Computed values

- half-Heusler ZrPtPb: r2SCAN meta-GGA theoretical energy band gap 0.96 eV
- TiCoAgAl in No. 119: HSE12s (remark: doubtful: it relaxed to a cell whose proportions differ from the given one's by over 8%) theoretical energy band gap 0.00 eV
- MoCo3SiGe3 in P1: vdW-DF-C09 theoretical energy band gap 0.00 eV
- Cu3P (copper(I) phosphide) in No. 221: revTPSS theoretical energy band gap 0.40 eV
- USiS in No. 129, biaxial ε∥ = +0.8%, (001) plane: HISS theoretical energy band gap 0.00 eV
- HfCo8 in No. 139: HSE06 hybrid DFT theoretical energy band gap 0.00 eV
- CaSc2FeS6 in R-3: SCAN theoretical energy band gap 0.00 eV
- La2Pt2O7 in Fd-3m: HISS theoretical energy band gap 3.47 eV
- Y4LaIn3O12 in No. 2: MN12-SX theoretical energy band gap 3.53 eV
- ordered Zn0.5Cd0.5S0.5Se0.25Te0.25 in No. 39: HSE06 hybrid DFT theoretical energy band gap 1.68 eV
- Na4C4P3N in No. 38: DFT-LDA theoretical energy band gap 2.13 eV
- Na2Lu2SbCl5 in No. 139, at 1 gigapascals: PBE0-1/3 theoretical energy band gap 2.01 eV
- ordered Zr0.5Ti0.5O2 in No. 47, [010] axis strained uniaxially by +2.4%: rSCAN theoretical energy band gap 2.20 eV [observed: unstrained Zr0.5Ti0.5O2 (alloy, Pbcn): band gap = 3.65 eV (diffuse reflectance at room temperature)]
- TiNi4Zn2Ge in No. 123, P4/mmm ordered phase, 33% dissimilar pairs: HSE06 hybrid DFT theoretical energy band gap 0.00 eV
- Y2Cu4Bi5 in No. 139: HSE06 hybrid DFT theoretical energy band gap 0.00 eV
- RbGdSeS in P2/m: r2SCAN meta-GGA theoretical energy band gap 2.13 eV
- Mn3CuAl4 in No. 47: r2SCAN+SOC theoretical energy band gap 0.00 eV
- Ba2AlO3Br in P4/nmm: HSE06 hybrid DFT theoretical energy band gap 4.56 eV
- CoAl2Si2 in No. 12: r2SCAN+rVV10 theoretical energy band gap 0.00 eV
- NdIr2Cd in No. 51, at the lattice parameters of NdCo2Cd: HSE12s (remark: 4f levels left out) theoretical energy band gap 0.00 eV
- Sr6SSe3Te2 in No. 12, at the lattice parameters of Ba6SSe3Te2: PBE0 theoretical energy band gap 3.53 eV
- Mg8TiSi3Se16 in No. 6: GW (G₀W₀@r2SCAN) theoretical energy band gap 3.23 eV
- BaCa3Se4 in I4/mmm: PBEsol+D3 theoretical energy band gap 2.12 eV
- Be12V in I4/mmm: r2SCAN meta-GGA theoretical energy band gap 0.00 eV [observed: band gap = 0 eV (a metal, no gap)]